formula	symmetry	system	observed	method	remark	result
WMo3S8	Imm2	-	-	LDA	-	harmonic mean of the directional hole effective masses 0.689 m_e
ZrSeTe	-	sheet	-	r2SCAN	doubtful	work function 4.92 eV
Ba2CuTeSe6	#87	-	-	PET-OMat-S (machine-learned potential)	without LO-TO splitting	highest-frequency Γ mode without LO–TO splitting 202 cm-1
CdSnO3	#155	-	CdSnO3 (Pnma): band gap 3.0 eV (powder)	r2SCAN	-	calculated band gap Eg 0.98 eV
KF	#225	-	a = 5.34 Å (298 K, x-ray diffraction), density 2.48 g/cm³ (cubic, 298 K)	PBEsol	-	unit-cell parameter a 5.310 Å; mass density 2.578 g/cm³; mean NN distance 2.655 Å; minimum first-shell distance around K 2.655 Å; distance from K to its farthest first-shell neighbor 2.655 Å
ordered Ga0.75Al0.25As0.5Sb0.5	#160	+1.5% biaxial strain in the (0001) plane	-	MACE-MPA-0 (machine-learned potential)	-	average volume per atom 27.4 A^3/atom
Mn2Fe2PdNi3	#47	-	-	MACE-MPA-0 (machine-learned potential)	-	minimum optical phonon frequency ω_min at the Γ point (imaginary modes negative) 124.9 cm-1
Ge7C	P3m1	-	-	r2SCAN	-	unit-cell parameter a 3.826 Å; lattice parameter c 12.69 Å; mass density 5.371 g/cm³; mean NN distance 2.282 Å; minimum first-shell distance around C 2.014 Å; distance from C to its farthest first-shell neighbor 2.283 Å
MgCd2ZnSe4	Amm2	-3.6% uniaxial strain along [100], other dimensions held	-	PBEsol	-	strain energy 9.506 meV atom⁻¹; uniaxial stress (tension positive) -3.100 GPa
ordered Al0.75In0.25P	#38	Ima2 order	-	MACE-MPA-0 (machine-learned potential)	-	formation energy from the elements -0.51 eV atom⁻¹
Ni11Ge2Se4	#99	-2.4% biaxial strain in the (001) plane	-	rev-vdW-DF2	-	average volume per atom 13.5 A^3/atom
InGa2PBi2	P3m1	-	-	PBEsol	-	DOS within ~0.2 eV of EF 0.181 states/eV per atom
AgAsS2	#148	-	AgAsS2 (phase not stated): band gap 2.11 eV (295 K, indirect, polarization parallel to crystal axis, indirect absorption edge)	PBEsol	-	calculated band gap Eg 0.96 eV
SnO	#31	+1% uniaxial strain along [001]	-	PBE+D3(BJ)	-	strain energy -0.022 meV atom⁻¹; uniaxial stress (tension positive) 0.114 GPa
LiInIr4O8	#216	-1% biaxial strain in the (001) plane	-	PET-MAD-S 1.6 (machine-learned potential)	-	average volume per atom 11.9 A^3/atom
Si3Ge2Sn	#44	+0.5% biaxial strain in the (001) plane	-	HSE06@PBE	-	calculated direct gap Eg,dir 0.764 eV
Sn3S2Se	#15	-	-	r2SCAN	doubtful: it includes the strain energy of another functional's geometry	formation energy from the elements -0.41 eV atom⁻¹
ZrGeO4	#65	at 6 GPa	-	PBEsol	-	distance from Zr to its farthest first-shell neighbor 2.089 Å; relative volume change -2.574 %
Hf2TiMoSi4	Pmmm	-	-	PET-OMAD-S (machine-learned potential)	without LO-TO splitting	highest-frequency Γ mode without LO–TO splitting 382 cm-1
LiMgBO3	#15	-	-	MACE-MPA-0 (machine-learned potential)	without LO-TO splitting	highest-frequency Γ mode without LO–TO splitting 1242 cm-1
PbBrI	#156	+0.8% biaxial strain in the (0001) plane	-	rev-vdW-DF2	-	strain energy 0.393 meV atom⁻¹; average of the two in-plane principal stresses (tension taken as positive) 0.217 GPa
Nb2W3C2N3	#6	+1% biaxial strain in the (010) plane	-	LDA	-	average volume per atom 10.4 A^3/atom
ordered K0.5Li0.5HTe	#6	-	-	HSE06@PBE	-	calculated direct gap Eg,dir 3.111 eV
BaNi2PAs	#99	no spin	-	TPSS	doubtful: it includes the strain energy of another functional's geometry	total energy minus that of the run with ferromagnetic starting moments 8.59 meV per Ni atom
LiBaLaTeO6	#216	-	-	r2SCAN	doubtful	electron effective mass m* 2.13 m_e
ordered Cd0.75Zn0.25S	#215	at 1.5 GPa	-	LDA	-	unit-cell parameter a 5.616 Å; mass density 4.976 g/cm³; mean NN distance 2.367 Å; minimum first-shell distance around S 2.299 Å; distance from S to its farthest first-shell neighbor 2.479 Å; relative volume change -1.961 %
NdCd	#221	+1% biaxial strain in the (110) plane	-	PBEsol	-	mass density 7.624 g/cm³; mean NN distance 3.295 Å; minimum first-shell distance around Cd 3.295 Å; distance from Cd to its farthest first-shell neighbor 3.328 Å; lattice strain Δd/d0 of the (110) planes -0.541 %
InScO3	#156	-	-	SevenNet-l3i5 (machine-learned potential)	-	formation energy from the elements -2.42 eV atom⁻¹
Sr2HfTiO6	P4/mcc	-	-	r2SCAN	doubtful: it includes the strain energy of another functional's geometry	total-energy difference E − E(ordered I4/m) 8.318 meV atom⁻¹
ordered Ge0.75Si0.25O2	#148	+1.6% uniaxial strain along [1-100]	-	PBE+D3(BJ)	-	electron effective mass m* 0.20 m_e
ZrW2	#227	-2.4% biaxial strain in the (001) plane	-	PBE	-	DOS within ~0.2 eV of EF 0.467 states/eV per atom; strain energy 21.83 meV atom⁻¹; average of the two in-plane principal stresses (tension taken as positive) -7.956 GPa
ZrVN2	#123	on the lattice of ZrTiN2	-	PBE	-	net magnetization 0.40 μB per atom